Computed values

Q: What does Stillinger-Weber (force field) give for wurtzite HgTe?
A: The V/N is 33.7 Å³ per atom.
Experiment gives HgTe (F-43m) a volume of 33.50 Å³/atom (diffraction).